Experiment gives unstrained AsCu3S4 (Pmn21) a volume of 18.27 Å³/atom (diffraction).
Q: What does BEEF-vdW give for AsCu3S4 in P-43m (biaxial ε_∥ = +1%, (111) plane)?
A: The V/N is 19.5 A^3/atom.

Task: estimate the GGA-PBEsol result for Al4As3In2Sb3 in P3m1.
Answer: V/N 27.6 A^3/atom

Q: What does GGA-PBEsol give for BeCu2S4Zr in C2?
A: The V/N is 18.0 A^3/atom.

Q: What does PET-OMAD-S (machine-learned potential) give for Ba3Cu6Ge2Si in C2/c?
A: The V/N is 21.2 A^3/atom.

Q: What does PET-MAD-S 1.6 (machine-learned potential) give for InSe in I4/mmm (biaxial ε_∥ = -3%, (110) plane)?
A: The V/N is 23.9 A^3/atom.

Q: What does GGA-PBEsol give for Co4IrNi in P3m1?
A: The V/N is 11.3 A^3/atom.

Experiment gives Si (Fd-3m) a volume of 20.02 Å³/atom (298 K, diffraction).
Q: What does HSE give for Si in P42/mnm?
A: The V/N is 22.9 A^3/atom.

Q: What does GGA-PBEsol give for ordered Ba2.5Sr0.5Ti2O7 in Amm2 (+1% [001] uniaxial strain)?
A: The V/N is 13.9 A^3/atom.

When unstrained AuV3 (Pm-3m) is measured, the volume is 15.57 Å³/atom (diffraction).
Task: estimate the CHGNet 0.3.0 (machine-learned potential) result for A15 AuV3 in Pm-3n (-2% [110] uniaxial strain).
Answer: V/N 14.5 A^3/atom

Task: estimate the HSE result for BiRhSe in P213.
Answer: V/N 20.8 A^3/atom

Q: What does r²SCAN give for LiMgPbPt in F-43m?
A: The V/N is 17.9 A^3/atom.

Q: What does GGA-PBEsol give for Ag2CuNTe4 in I-4?
A: The V/N is 24.4 A^3/atom.

Q: What does HSE give for AlCr2O6Y in R3 (R3 ordering, 50% unlike pairs) (remark: not the ground state)?
A: The V/N is 10.2 A^3/atom.

Q: What does PET-OMat-S (machine-learned potential) give for HfFe2Pd9 in P4/mmm (-1% biaxial strain in the (110) plane)?
A: The V/N is 15.0 A^3/atom.

Task: estimate the HSE result for Al4Ti in I4/m.
Answer: V/N 16.0 A^3/atom

In the lab, C12H6N2O2S2 (P21/c) at ambient pressure shows a volume of 11.47 Å³/atom (171 K, diffraction).
Task: estimate the r2SCAN+D3(BJ) result for C12H6N2O2S2 in P21/c (at 4 GPa).
Answer: V/N 9.6 A^3/atom

Task: estimate the GGA-PBEsol result for GaPt in Pm-3m.
Answer: V/N 14.7 A^3/atom

Task: estimate the SevenNet-0+D3(BJ) (machine-learned potential) result for CdCl6Pb in R-3.
Answer: V/N 25.9 A^3/atom

Q: What does r²SCAN give for Co5Ge6Pd3Sn2Sr4 in Fmm2?
A: The V/N is 19.3 A^3/atom.

Q: What does GGA-PBEsol give for FeP2Ru in P21/m (biaxial ε_∥ = +0.5%, (001) plane)?
A: The V/N is 12.1 A^3/atom.

Q: What does r²SCAN give for CGeHfNb in P-3m1 (biaxial ε_∥ = -1.2%, (11-20) plane)?
A: The V/N is 14.8 A^3/atom.

Experiment gives unstrained Sn (I41/amd) a volume of 27.06 Å³/atom (298 K, diffraction).
Task: estimate the PET-MAD-S 1.6 (machine-learned potential) result for Sn in Cmcm (biaxial ε_∥ = +3%, (001) plane).
Answer: V/N 39.8 A^3/atom

Q: What does LDA give for Ni2CuIn in P4/mmm?
A: The V/N is 12.3 A^3/atom.

Task: estimate the GGA-PBEsol result for SiV in P213.
Answer: V/N 13.0 A^3/atom